We ran r2SCAN+D3(BJ) on Fr2BaSrF6 (Fm-3m) and found that its calculated bandgap is 6.31 eV.

When Sb2O3 (diantimony trioxide) (P2_1/c, no. 14) is calculated with evGW0@r2SCAN, the calculated bandgap is 3.52 eV. Experiment gives Sb2O3 (Fd-3m) an optical gap of 4.0 eV (roughly, for indirect transitions, at an unstated temperature, by optical measurements).

When monoclinic lanthanum niobate (biaxially strained by +2% in the (010) plane, cell otherwise fixed) is calculated with r2SCANh, the calculated bandgap is 5.16 eV. When LaNbO4 (C2/c) is measured, the optical gap is 4.35 eV (from a fit that allows for excitons, at an unstated temperature, by diffuse reflectance, on a powder).

We ran DFT-r2SCAN on ScAlN2 (P-4m2) (at 8 GPa) and found that its calculated bandgap is 2.44 eV.

When ZnAs (zinc monoarsenide) (Pbca, no. 61) is calculated with HSE12s, the calculated bandgap is 0.95 eV. Experimentally, it has a band gap of 0.9 eV (diffuse reflectance).

We ran HISS+SOC on TiIr7 (Fm-3m) (-1% biaxial strain in the (001) plane) and found that its calculated bandgap is 0.00 eV.

We ran evGW0@r2SCAN on InGa2P2As (I-4m2, no. 119) (at 1 GPa) and found that its calculated bandgap is 1.81 eV.

When CdHgZnS3 (Imm2) is calculated with DFT-HSE06, the calculated bandgap is 1.69 eV.

We ran rev-vdW-DF2 on 2H-tantalum diselenide (ε_[1-100] = -0.8%, uniaxial) and found that its calculated bandgap is 0.00 eV. In the lab, unstrained TaSe2 (2H, P63/mmc) shows a band gap of 0 eV (a metal, no gap).

When Sr2AuGe (Amm2, no. 38) is calculated with DFT-HSE06, the calculated bandgap is 0.00 eV.

When ordered Ba0.5Sr0.5CO3 (P2_1/m, no. 11) is calculated with DFT-HSE06, the calculated bandgap is 6.31 eV.

We ran rSCAN on Zr2VRh (P4/mmm, no. 123) and found that its calculated bandgap is 0.00 eV.

We ran DFT-HSE06 on ordered Ba0.6Sr0.2Ca0.2O (Cm, no. 8) and found that its calculated bandgap is 3.72 eV.

When ordered Sc0.8Ga0.2N (Immm, no. 71) is calculated with DFT-r2SCAN, the calculated bandgap is 0.81 eV.

When Sr2Au (Pnnm, no. 58) is calculated with DFT-HSE06, the calculated bandgap is 0.00 eV.

We ran DFT (LDA) on Co2WSi2 (Fmmm) and found that its calculated bandgap is 0.00 eV.

When AlLa (Pm-3m, no. 221) (keeping the MgLa lattice) is calculated with HISS, the calculated bandgap is 0.00 eV. Experiment gives unstrained AlLa (Cmcm) a band gap of 0 eV (a metal, no gap).

When Al4NP2Sb (P-4m2, no. 115) is calculated with DFT-HSE06, the calculated bandgap is 0.80 eV.

We ran DFT-r2SCAN on Al4Ge (I4/m) and found that its calculated bandgap is 0.00 eV.

We ran DFT-HSE06 on AgCuZnSiTe3Se (P1) and found that its calculated bandgap is 1.49 eV.

When Ba3La (Cmmm, no. 65) (keeping the Ba3Sr lattice) is calculated with DFT-HSE06, the calculated bandgap is 0.00 eV.

When ZrIr2SSe5 (Cm, no. 8) (at 1.5 GPa) is calculated with rVV10, the calculated bandgap is 0.00 eV.

When chalcopyrite BeGeN2 (+2.4% biaxial strain parallel to (001)) is calculated with DFT-HSE06, the calculated bandgap is 4.23 eV. When unstrained BeGeN2 (Pmc21) is measured, the band gap is 4.9 eV (powder, diffuse reflectance).

We ran DFT-HSE06 on Ba2SeS2 (C2/m, no. 12) and found that its calculated bandgap is 2.45 eV.

We ran evGW0@r2SCAN on In2AlGaSe4 (I-42m) (on the lattice of In2AlGaTe4) and found that its calculated bandgap is 1.09 eV.

We ran evGW0@r2SCAN on SiC (P-6m2) (-1% uniaxial strain along [0001]) and found that its calculated bandgap is 2.60 eV. In experiments on unstrained SiC (phase not stated), the band gap is 2.3 eV (298 K, one of two polymorphs).

We ran DFT-HSE06 on LaMo2Si2N (I4/mmm) and found that its calculated bandgap is 0.00 eV.

When ZrS3 (zirconium trisulfide) (P2_1/m, no. 11) (ε_[100] = +1%, uniaxial) is calculated with revM11, the calculated bandgap is 6.97 eV. When unstrained ZrS3 (P21/m) is measured, the band gap is 2.0 eV (roughly, at an unstated temperature).

When Na2Li2CaP2 (R-3m, no. 166) is calculated with DFT-HSE06, the calculated bandgap is 1.91 eV.

We ran DFT-r2SCAN on BeSe (beryllium selenide) (P4_2/mnm, no. 136) and found that its calculated bandgap is 3.33 eV. In experiments on BeSe (F-43m), the band gap is 4.2 eV.

We ran DFT-HSE06 on MgPd3Cu2 (P-3m1, no. 164) and found that its calculated bandgap is 0.00 eV.

We ran DFT-HSE06 on tetragonal scheelite bismuth orthovanadate (+3% biaxial strain parallel to (110)) and found that its calculated bandgap is 3.54 eV.